Q: What does MS0 give for MnCu2Ag2ZnAl2 (space group P4mm) (1 + 1 superlattice) (remark: doubtful: it includes the strain energy of another functional's geometry)?
A: The enthalpy of formation is -0.18 eV per atom.

Task: estimate the DFT (PBEsol) result for Ag$_{2}$BaSbAs (space group I4mm, no. 107) ((1,1) superlattice).
Answer: enthalpy of formation -0.50 eV per atom

Q: What does HSE06 hybrid DFT give for Al$_{2}$Y$_{3}$Mg (space group P4/mmm, no. 123)?
A: The calculated electronic band gap is 0.00 eV.

Task: estimate the PBEsol+DMFT result for Nb$_{3}$Te (space group Pm$\bar{3}$n, no. 223).
Answer: max. long-lived d moment (PM state) 0.072 Bohr magnetons, max. d-shell μ$_{inst}$ 1.736 Bohr magnetons and ratio of the quasiparticle effective mass to the band mass 1.102

Task: estimate the SevenNet-0 (machine-learned potential) result for InScK$_{2}$O$_{4}$ (space group P$\bar{6}$m2, no. 187) ((2,2) superlattice).
Answer: enthalpy of formation -2.20 eV per atom

Q: What does HSE06+D3(BJ) give for 3R-tungsten disulfide (space group R3m, no. 160)?
A: The enthalpy of formation is -1.02 eV per atom.
Measurements on WS2 (P63/mmc) find a formation enthalpy of -259.4 kJ/mol (thermochemical tables).

Q: What does rSCAN give for In2AlGaN2As2 (space group Pm) (1 + 1 superlattice)?
A: The density of states N(E) averaged over approximately E$_{F}$ ± 0.4 eV is 0.083 states/eV per atom.

Q: What does r2SCAN meta-GGA give for Cu$_{2}$BeSiSe$_{2}$S$_{2}$ (space group Pm, no. 6) ((2,2) superlattice)?
A: The average volume per atom is 18.2 Å^3/atom.

Q: What does SevenNet-l3i5 (machine-learned potential) give for Ni$_{6}$MoNb (space group P$\bar{6}$m2, no. 187) ((1,1) superlattice)?
A: The elastic Debye temperature θ$_{D}$ is 288.4 K.

Task: estimate the SevenNet-l3i5 (machine-learned potential) result for BaZnO2 (space group R-3m).
Answer: enthalpy of formation -1.94 eV per atom

Task: estimate the DFT (PBEsol) result for U$_{2}$SbAsSe$_{2}$ (space group P2$_{1}$/m, no. 11) ((2,2) superlattice).
Answer: average volume per atom 22.2 Å^3/atom

Q: What does DFT (PBEsol) give for RuCoCaSiGe (space group P4mm, no. 99) ((1,1) superlattice)?
A: The density of states N(E) averaged over approximately E$_{F}$ ± 0.4 eV is 0.680 states/eV per atom.

Task: estimate the rSCAN result for Au$_{4}$PdSr (space group P$\bar{6}$m2, no. 187).
Answer: density of states N(E) averaged over approximately E$_{F}$ ± 0.4 eV 0.268 states/eV per atom

Q: What does PET-OMat-S (machine-learned potential) give for AgSbSe (space group Pnma)?
A: The enthalpy of formation is -0.11 eV per atom.

Task: estimate the DFT (PBEsol) result for GeZrO$_{3}$ (space group R3m, no. 160) (remark: doubtful).
Answer: conduction-band effective mass 0.83 m_0

Task: estimate the r²SCAN+D3(BJ) result for NbSeS (space group P3m1, no. 156) ((3,3) superlattice).
Answer: average volume per atom 20.7 Å^3/atom